DFT results

Crystal & Symmetry & Case & Theory & Remark & Result & measured \\
\hline
NiAuIn2 & P2/m & +0.75% biaxial strain in the (100) plane & DFT-PBEsol & doubtful & strain-induced change in total energy 0.576 meV/atom & - \\
NaNbSe$_{2}$ & P6$_{3}$/mmc & -1.2% biaxial strain in the (0001) plane & GW (G0W0@PBEsol) & - & computed E$_{g}$ (direct) 1.569 eV & - \\
Lu$_{2}$CdS$_{4}$ thiospinel & - & - & MACE-MPA-0 (machine-learned potential) & - & mean atomic volume 24.7 A^3/atom & volume = 23.41 Å³/atom (diffraction) \\
RuNiCl$_{6}$ & - & sheet, +0.5% biaxial strain in its plane & MACE-MPA-0 (machine-learned potential) & - & lowest optical-branch frequency at the BZ center (negative for an imaginary mode) 94.63 cm-1 & - \\
BiSbSeTe$_{2}$ & Cm & - & DFT (LDA) & doubtful: it includes the strain energy of another functional's geometry & energy per atom referenced to the P21/m atomic arrangement 1.116 meV/atom & - \\
TiSn$_{2}$C$_{3}$ & P3m1 & - & TPSS & - & computed E$_{gap}$ 0.00 eV & - \\
AlB$_{2}$N$_{2}$P & Cm & -1.5% uniaxial strain along [001] & PBE+D3(BJ) & - & total (electronic + ionic) dielectric constant 10.2 & - \\
Ni & Fm-3m & - & DFT-PBEsol & - & elastic stiffness c12 186.1 GPa; elastic stiffness c44 151.1 GPa; largest atomic spin magnetic moment 0.676 μ_B; Hill-averaged Poisson ratio 0.295; polycrystalline longitudinal sound velocity 6.356 km/s; polycrystalline shear wave velocity 3.426 km/s & C12 = 155 GPa (single crystal, mean of published measurements), C44 = 123.5 GPa (10 MHz pulse-echo), ordered moment = 0.62 μB (for Ni, neutron scattering), Poisson's ratio = 0.3 (fcc), longitudinal speed of sound = 5.63 km/s (polycrystal, 293 K), transverse speed of sound = 2990 m/s (polycrystal, unmagnetized) \\
Ca$_{2}$AgSn & Amm2 & - & revPBE+D3(BJ) & - & computed E$_{gap}$ 0.00 eV & - \\
SbSeI & Pnma & +1% uniaxial strain along [100], other dimensions held & r2SCAN+D3(BJ) & - & computed E$_{gap}$ 1.60 eV & unstrained SbSeI (Pnma): band gap = 1.7 eV (powder, diffuse reflectance) \\
Y$_{3}$Sc$_{2}$In$_{3}$N$_{8}$ & Cm & - & mBJ & - & computed E$_{g}$ (direct) 2.143 eV & - \\
ordered Al$_{0.25}$In$_{0.75}$N & Imm2 & - & PBE+D3(BJ) & - & formation energy from the elements 0.09 eV/atom & - \\
AlB$_{3}$N$_{4}$ & Pmm2 & at 8 GPa & DFT-HSE06 & - & computed E$_{g}$ (direct) 3.977 eV & - \\
TaPtS$_{4}$ & P2/m & at 1 GPa & r2SCAN+D3(BJ) & - & longest Pt–neighbour distance in the first coordination sphere 2.420 Å; volumetric change -2.591 % & - \\
ordered Ba$_{0.5}$Sr$_{0.5}$TiO$_{3}$ & Pmm2 & +1% biaxial strain in the (100) plane & DFT-PBEsol & - & longest O–neighbour distance in the first coordination sphere 2.030 Å; ε$_{⊥}$ (normal to the (100) plane) -0.644 % & - \\
Pt3Zn7 & Im-3m & - & PET-OMAD-S (machine-learned potential) & - & formation energy from the elements -0.25 eV/atom & - \\
FeSi (iron monosilicide) & Fm$\bar{3}$m & - & LAK & not the ground state & electronic DOS in a window of about ±0.2 eV centered on the Fermi energy 0.843 states/eV per atom; average band velocity magnitude at E$_{F}$ 5.816 10⁵ m/s; DOS spin polarization near E$_{F}$ -47.85 %; largest atomic spin magnetic moment 2.683 μ_B & - \\
cubic Rb$_{2}$AgSbCl$_{6}$ & - & -1.2% biaxial strain in the (111) plane & r2SCAN+D3(BJ) & - & directional harmonic mean hole mass ⟨1/m$_{h}$*⟩⁻¹ 0.378 m_0 & - \\
Hf$_{2}$TiVO$_{8}$ & P2 & +2.4% uniaxial strain along [010] & DFT-PBEsol & - & largest atomic spin magnetic moment 0.935 μ_B; strain-induced change in total energy 3.217 meV/atom; applied uniaxial stress (σ > 0 for tension) 3.539 GPa & - \\
Nb$_{3}$WO$_{8}$ & Cmmm & - & PET-OMat-S (machine-learned potential) & - & bulk modulus B 217 GPa & - \\
In$_{2}$GaBAs$_{4}$ & I$\bar{4}$ & -1% biaxial strain in the (100) plane & AM05 & - & conduction-band effective mass 0.05 m_0 & - \\
KTa$_{3}$O$_{8}$ & Pmmn & - & DFT-PBE & - & computed E$_{g}$ (direct) 3.296 eV & - \\
MgZn2Se3 & Immm & - & PET-OMAD-S (machine-learned potential) & - & mean atomic volume 19.0 A^3/atom & - \\
Ga4N3P & P-6m2 & - & r2SCAN+D3(BJ) & - & mean atomic volume 17.7 A^3/atom & - \\